## KLiMn2O4 (space group P21/m)
r2SCAN+U+rVV10 results
density: 4.12 g/cm³
energy above competing phases: 20 meV/atom

## NaLiTe (space group Pnma, no. 62)
r2SCAN results
volume: 24.5 Å³/atom
observed: volume 25.07 Å³/atom (diffraction)

## Heusler ScAg₂In
r2SCAN results
volume: 19.1 Å³/atom
observed: volume 18.97 Å³/atom (diffraction)

## TcAs (space group Pnma, no. 62)
r2SCAN+rVV10 results
formation energy: -0.26 eV/atom

## CsAgFeF₆ (space group P4₁, no. 76)
r2SCAN+rVV10 results
largest atomic moment: 3.90 μB
magnetisation: 0.00 T
lead of parallel spins over the best other order: -27 meV per magnetic atom

## Li₂ZnSi (space group P6₃/mmc, no. 194)
r2SCAN results
density: 2.85 g/cm³
energy above competing phases: -60 meV/atom
cohesive energy: 2.64 eV/atom
states at Fermi level: 0.09 per eV per atom

## LaGaGe (space group P3m1, no. 156)
r2SCAN results
net magnetic moment: 0.00 μB/atom

## CaTiGe₃O₉ (space group P-6c2, no. 188)
r2SCAN+rVV10 results
volume: 13.5 Å³/atom

## MgSnF6 (space group R-3)
r2SCAN+rVV10 results
calculated gap's slope with the logarithm of the volume: -0.63 eV
gap's slope with pressure: 24.7 meV per GPa
calculated least direct gap's slope with the logarithm of the volume: -1.14 eV

## BaSrAsI (space group R3m, no. 160), gap: G0W0, wavelength: 450, thickness: 500
an independent-particle absorption spectrum (r2SCAN, shifted to G0W0's gap) results
calculated height of the onset of absorption above the band gap: 0.06 eV
refractive index at 450 nm: 2.80
birefringence at 450 nm: 0.069

## CaCu2S2 (space group R3m)
HSE06 results
net magnetic moment: 0.00 μB/atom

## Sn₂(BF₄)F₃ (space group P1, no. 1)
r2SCAN+rVV10 results
net magnetic moment: 0.00 μB/atom